Calculations on orthorhombic Ni2Se (space group Cmcm) with r²SCAN+rVV10 yield a cell length a of 3.525 Å, a b of 14.48 Å, a c-axis lattice parameter of 3.581 Å, a mass per unit volume of 7.136 g/cm3, an average nearest-neighbor distance of 2.289 Å and a min. Ni–1NN distance of 2.279 Å.
Calculations on orthorhombic AgF2 (space group Immm) with r²SCAN+D3(BJ) yield a cell length a of 3.412 Å, a b of 4.443 Å, a c-axis lattice parameter of 5.438 Å, a mass per unit volume of 5.877 g/cm3, an average nearest-neighbor distance of 2.119 Å and a min. Ag–1NN distance of 2.119 Å. Measurements on AgF2 (orthorhombic, Pbca) find a density of 5.942 g/cm³.
Calculations on trigonal AlB2InP4 (space group P3m1) with r2SCAN yield a cell length a of 3.578 Å, a c-axis lattice parameter of 12.27 Å, a mass per unit volume of 3.507 g/cm3, an average nearest-neighbor distance of 2.127 Å, a min. B–1NN distance of 1.956 Å and a longest center-to-vertex distance in the B coordination polyhedron of 2.161 Å.
Calculations on La2ScInO6 (space group P21/c) (at 9 GPa) with HSE06 yield a cell length a of 8.026 Å, a b of 5.605 Å, a c-axis lattice parameter of 5.766 Å, a mass per unit volume of 6.832 g/cm3, an average nearest-neighbor distance of 2.135 Å and a min. La–1NN distance of 2.343 Å.
Calculations on LaHgSbS (space group R-3m) (-1.2% biaxial strain in the (0001) plane) with r2SCAN yield a cell length a of 4.695 Å, a c-axis lattice parameter of 36.11 Å, a mass per unit volume of 7.130 g/cm3, an average nearest-neighbor distance of 2.824 Å, a min. S–1NN distance of 2.821 Å and a longest center-to-vertex distance in the S coordination polyhedron of 2.909 Å.
With r²SCAN+D3(BJ), we obtain for C5H5N3O (space group P-1) (at 4 GPa) a cell length a of 4.814 Å, a b of 5.458 Å, a c-axis lattice parameter of 9.209 Å, a mass per unit volume of 1.845 g/cm3, an average nearest-neighbor distance of 1.143 Å and a min. N–1NN distance of 1.011 Å. Measurements on C5H5N3O (P-1) find a = 5.126, b = 5.71, c = 9.856 Å (100 K, high-resolution powder X-ray diffraction, on the paper's own axes).
Calculations on TaNb2MoW12 (space group Fmmm) (at 16 GPa) with r2SCAN yield a cell length a of 6.270 Å, a b of 8.886 Å, a c-axis lattice parameter of 17.71 Å, a mass per unit volume of 17.97 g/cm3, an average nearest-neighbor distance of 2.700 Å and a min. Ta–1NN distance of 2.718 Å.
With r2SCAN, we obtain for monoclinic Cd5HgO6 (space group C2/m) (+0.8% (001) biaxial strain) a cell length a of 5.874 Å, a b of 10.15 Å, a c-axis lattice parameter of 5.785 Å, a mass per unit volume of 8.798 g/cm3, an average nearest-neighbor distance of 2.346 Å and a min. Cd–1NN distance of 2.313 Å.
With PBEsol, we obtain for MnPt4CoNi3 (space group Imm2) (+2% biaxial strain in the (001) plane) a cell length a of 3.736 Å, a b of 8.132 Å, a c-axis lattice parameter of 7.818 Å, a mass per unit volume of 14.96 g/cm3, an average nearest-neighbor distance of 2.557 Å and a min. Ni–1NN distance of 2.446 Å.
Calculations on LiCd2AlSe4 (space group I-4) with HSE06 yield a cell length a of 5.896 Å, a c-axis lattice parameter of 11.87 Å, a mass per unit volume of 4.626 g/cm3 and an average nearest-neighbor distance of 2.482 Å.
Calculations on YScN2 (space group C2) (-1% biaxial strain in the (010) plane) with r2SCAN yield a cell length a of 5.721 Å, a b of 10.05 Å, a c-axis lattice parameter of 5.717 Å, a mass per unit volume of 5.209 g/cm3, an average nearest-neighbor distance of 2.286 Å and a min. Y–1NN distance of 2.333 Å.
With r2SCAN, we obtain for orthorhombic Mo5Nb6Ni (space group Immm) a cell length a of 4.521 Å, a b of 6.395 Å, a c-axis lattice parameter of 13.56 Å, a mass per unit volume of 9.280 g/cm3 and an average nearest-neighbor distance of 2.754 Å.